formula	symmetry	system	functional	result	observed
orthorhombic NiGe	Pnma	+1% uniaxial strain along [010]	DFT (PBE)	lattice parameter along the a axis 5.379 angstrom; length of lattice vector b 3.516 angstrom; cell parameter along the c axis 5.826 angstrom; crystal density 7.918 g/cm^3; nearest-neighbor distance averaged over all atoms 2.355 angstrom; d_min(Ni–first shell) 2.355 angstrom	NiGe (Pnma): a = 5.381, b = 3.428, c = 5.811 Å (on the paper's own axes)
LiV4Cr3O12	P1, no. 1	-	PBE+U	lattice parameter along the a axis 6.243 angstrom; length of lattice vector b 6.542 angstrom; cell parameter along the c axis 6.564 angstrom	-